{"compound": "GeO2", "space_group": "I4/m", "method": "HSE06", "atomic volume [Å^3/atom]": 10, "expt.": "GeO2 (P42/mnm): volume = 9.20 Å³/atom (diffraction)"}
{"compound": "Sc2S3 (103)", "space_group": "Fddd", "method": "r2SCAN", "γ_surf [J m-2]": 0.6}